Simulation summary

formula & space group & case & method & remark & result & lab value \\
\hline
Zr$_{2}$IBr$_{3}$ & P3m1 & - & r2SCAN+rVV10 & - & formation energy -1.4 eV per atom & - \\
AlBePTe & Pmn2$_{1}$ & - & r2SCAN+rVV10 & - & formation energy -0.6 eV per atom & - \\
FeMnCl$_{2}$F$_{4}$ & P$\bar{4}$2$_{1}$m & - & r2SCAN+U & - & net magnetic moment 0.0 μB per atom & - \\
LuPd2Al & Fm-3m & - & r²SCAN & - & volume 17 Å³ per atom & - \\
VCoO$_{4}$ & I4$_{1}$md & - & r2SCAN+U & - & formation energy -1.8 eV per atom & - \\
titanium orthosilicate (TiSiO$_{4}$) & F$\bar{4}$3m & - & HSE & - & formation energy -3.0 eV per atom & - \\
CrTl$_{3}$KF$_{5}$ & R$\bar{3}$m & - & r2SCAN+U & - & volume 20 Å³ per atom & - \\
Ca3Pu2As3 & P63/mcm & - & GGA-PBE & - & volume 26 Å³ per atom & - \\
CaSnB$_{2}$O$_{6}$ & R$\bar{3}$c & - & r²SCAN & - & density 4.14 g/cm³; energy above competing phases 9 meV/atom; cohesive energy 6.10 eV/atom & CaSnB2O6 (nordenskiöldine, dolomite type, R-3): density 4.2 g/cm³ (natural mineral) \\
YAg3Cl6 & R3 & - & r2SCAN+rVV10 & - & volume 24 Å³ per atom & - \\
Mo$_{2}$NbCsS$_{6}$ & P$\bar{6}$2m & - & r2SCAN+rVV10 & - & net magnetic moment 0.0 μB per atom & - \\
Li2SiF6 & P312 & - & r2SCANh & - & net magnetic moment 0.0 μB per atom & - \\
Cs3GaF6 & Fm-3m & - & r2SCAN+rVV10 & - & bulk modulus 40 GPa & - \\
ceria (ceric oxide) & Fm$\bar{3}$m & - & r2SCAN, at 300 K with vibrations & - & volume at 300 K with vibrations by r2SCAN 13.57 Å³ per atom & volume 13.20 Å³/atom (diffraction) \\
Li2TiCl4 & Imma & - & r²SCAN & - & volume 20 Å³ per atom & - \\
V$_{2}$Ti$_{2}$LiO$_{6}$ & C2/m & - & r²SCAN & - & formation energy -2.8 eV per atom & - \\
CuCrP2S6 & Cc & - & GGA-PBE & - & density 2.68 g/cm³; energy above competing phases 8 meV/atom; cohesive energy 3.65 eV/atom & - \\
KCuCrS3 & Cmcm & - & r²SCAN & the magnetic order is undecided & largest atomic moment 2.72 μB; magnetisation 0.21 T; size of the spin polarisation at Fermi level 78 %; lead of parallel spins over the best other order 2 meV per magnetic atom & - \\
SrAlF5 & P21 & - & r²SCAN & - & formation energy -4.0 eV per atom & - \\
TiAsSe & P4/nmm & - & r2SCAN+rVV10 & the magnetic order is undecided & largest atomic moment 0.30 μB; magnetisation 0.07 T; size of the spin polarisation at Fermi level 29 %; lead of parallel spins over the best other order 0.0 meV per magnetic atom & - \\
trilithium borate (Li$_{3}$BO$_{3}$) & P6$_{3}$/m & - & r²SCAN & - & volume 11 Å³ per atom & Li3BO3 (P21/c): volume 8.74 Å³/atom (diffraction) \\
vanadium(IV) oxybromide (VOBr$_{2}$) & Ama2 & - & r2SCAN+U+rVV10 & - & formation energy -1.5 eV per atom & - \\
Bi$_{2}$InK & Imm2 & - & GGA-PBE & - & density 6.15 g/cm³; energy above competing phases 40 meV/atom; cohesive energy 2.25 eV/atom; states at Fermi level 0.27 per eV per atom & - \\
Mn$_{2}$VAs & Fm$\bar{3}$m & - & r²SCAN & - & formation energy -0.1 eV per atom & - \\
Gd3FeAl5 & P-3m1 & - & r²SCAN & - & formation energy -0.5 eV per atom & - \\
HfTiNb2Ge & I-4m2 & - & r²SCAN & - & volume 18 Å³ per atom & - \\
KLiSe & P4/nmm & - & HSE & - & calculated band gap 3.6 eV & - \\
Co$_{2}$MnHfH & Immm & transition: Curie & r2SCAN linear response, Monte Carlo & - & Curie temperature by linear response 1149 K & - \\
AlLiRb$_{2}$F$_{6}$ & Fm$\bar{3}$m & - & r²SCAN & - & energy above competing phases 20 meV/atom & - \\
RuCs$_{3}$O$_{5}$ & Ibam & - & r²SCAN & - & volume 23 Å³ per atom & - \\
VMgAgO$_{4}$ & R$\bar{3}$ & - & r²SCAN & - & density 4.26 g/cm³; cohesive energy 5.15 eV/atom & - \\
Zn$_{14}$Au$_{3}$Na$_{2}$ & R$\bar{3}$m & - & r²SCAN & - & net magnetic moment 0.0 μB per atom & - \\